DFT results

crystal, symmetry, system, theory, volume [Å^3/atom], experiment
SnGeGaSb3Te8, "Pm, No. 6", -, PET-OMat-S (machine-learned potential), 31, -
Re3N, "P-6m2, No. 187", -, DFT-PBEsol, 12, -
Pt2NCl, "P4_2, No. 77", -, DFT-PBE, 21, -
tin antimonide (SnSb), "P4/mmm, No. 123", uniaxial strain ε = +0.75% along [110], WC, 29, unstrained SnSb (Fm-3m): volume = 28.79 Å³/atom (diffraction)
TaNbC2, R-3m, -, DFT-PBE, 11, -
LaPd5, "P6/mmm, No. 191", -3% biaxial strain parallel to (0001), DFT-PBE, 18, unstrained LaPd5 (P6/mmm): volume = 17.97 Å³/atom (diffraction)
Ti2TaAl3, "Pmmm, No. 47", +2% biaxial strain parallel to (100), SevenNet-0 (machine-learned potential), 17, -
dilithium metasilicate (Li2SiO3), "Cmc2_1, No. 36", -1.6% biaxial strain parallel to (100), DFT (LDA), 9, unstrained Li2SiO3 (Cmc21): volume = 9.84 Å³/atom (diffraction)
Fe3CoPtNi, "P4mm, No. 99", +0.5% biaxial strain parallel to (001), DFT-PBEsol, 12, -
BaAl2B2O7, R32, -, SevenNet-l3i5 (machine-learned potential), 15, -
Cs6OCl4, R-3c, -, DFT-r2SCAN, 39, volume = 38.18 Å³/atom (diffraction)
cesium thallium trichloride (CsTlCl3), "Fm-3m, No. 225", -, DFT (LDA), 32, -